DFT results

| Crystal | Symmetry | Case | experiment | Theory | Result |
|---|---|---|---|---|---|
| hexagonal CoNiP | P-62m | - | - | PET-OMat-S (machine-learned potential) | mixing energy relative to Ni$_2$P and Co$_2$P in the P$\bar{6}$2m structure 14.02 meV/atom |
| rock-salt silver(I) chloride(110) slab | Fm$\bar{3}$m | 3.8 Å slab | AgCl (Fm-3m): ionisation energy = 6 eV (photoemission threshold) | HSE06 | IP 7.01 eV |
| tetragonal WO$_3$ (tungsten(VI) oxide) | P4/nmm | - | WO3 (P21/c): band gap = 2.8 eV (n-type) | SCAN | calculated max. energy gap near E$_F$ 0.756 eV; calculated E$_{gap}$ (HOMO-LUMO) 0.756 eV |
| WC-type niobium mononitride | - | - | volume = 10.44 Å³/atom (diffraction) | PBEsol | atomic volume 10.6 Å³ per atom |